Within r²SCAN, L21 Ni2HfAl is found to have a shear modulus of 50 GPa and a Young's modulus of 137 GPa.

Cu3PS4 (#121) was studied in r²SCAN, where its theoretical band gap equals 1.26 eV.

Li2B2S5 (#63) was studied in DD-r2SCANH, where its theoretical band gap equals 4.48 eV.

LiCoF4 (#4) was studied in r²SCAN, where its density equals 3.72 g/cm³, its energy above competing phases equals 22 meV/atom and its cohesive energy equals 4.14 eV/atom.

CdZrF6 (#148) was studied in r2SCAN+U (remark: without LO-TO splitting), where its highest zone-center phonon equals 629 cm⁻¹.

Bi2AuO2I3 (P4/nmm) was studied in HSE06, where its theoretical least direct gap equals 1.13 eV.

LiGaMo2O8 (#2) was studied in PBEsol, where its magnetic moment equals 0.00 μB per atom.

Within PBE, HfRuSi (#189) is found to have a bulk modulus of 200 GPa.

Ti8O (P-3m1) was studied in PBE, where its volume equals 15.7 Å³ per atom.

Within r2SCAN+rVV10, Hg3AsS4Cl (#186) is found to have a density of 6.43 g/cm³, an energy above competing phases of 6 meV/atom and a cohesive energy of 2.44 eV/atom.

beta-PtO2 was studied in HSE06, where its magnetic moment equals 0.00 μB per atom.

NaGeSbO5 (#15) was studied in PBE, where its volume equals 12.9 Å³ per atom. In experiments on NaGeSbO5 (C2/c), the volume is 12.40 Å³/atom (diffraction).

Within PBEsol+DMFT at 600 K, paramagnetic, LiCu4FeO8 (#216) (double counting: following, kelvin: 600) is found to have a paramagnet's gap by DMFT of 2.0 eV, a paramagnet's largest lasting local moment along one axis by DMFT of 4.7 μB and a largest instantaneous local moment along one axis by DMFT of 4.68 μB.

Within a learned potential, quasi-harmonic to first order, on a structure that the potential relaxed and DFT didn't, Mg2Ti2NbN5 (I41/a) is found to have a mean linear thermal expansion at 300 K by a learned potential of 8.6 10⁻⁶/K, a mean linear thermal expansion from 300 to 1000 K by a learned potential of 10.3 10⁻⁶/K, a mean Grüneisen parameter at 300 K by a learned potential of 2.00, a thermal pressure coefficient at 300 K by a learned potential of 6.12 MPa/K, a thermal expansion along a at 300 K by a learned potential of 8.1 10⁻⁶/K and a thermal expansion along b at 300 K by a learned potential of 8.1 10⁻⁶/K.

Within PBEsol, Li4Ag2In (#12) is found to have a volume of 16.7 Å³ per atom.

Within HSE06, RhNbO4 (#2) is found to have a theoretical least direct gap of 1.75 eV.

Within HSE06, Ca4TiSn3O12 (R3) is found to have a theoretical band gap of 4.88 eV.

Within PBE, SrAs3 (C2/m) is found to have a volume of 25.7 Å³ per atom.

Within PBE, La2ScAlO6 (#87) is found to have a magnetic moment of 0.00 μB per atom.

GaTaO3 (#148) was studied in r²SCAN, where its magnetic moment equals 0.00 μB per atom.

Within PBE, SrCO3 (Pmmn) is found to have a volume of 15.1 Å³ per atom. In experiments on SrCO3 (Pnma), the volume is 12.95 Å³/atom (diffraction).

Within r²SCAN, AlCr5S8 (#216) is found to have a formation energy of -1.08 eV per atom.

PbReO3 (#221) was studied in r2SCAN linear response, where its magnon bandwidth by linear response equals 295 meV, its Curie-Weiss temperature by linear response equals -1128 K and its magnon speed by linear response equals 101.7 km/s.

Na2SiSe3 (#2) was studied in HSE06, where its theoretical band gap equals 3.19 eV.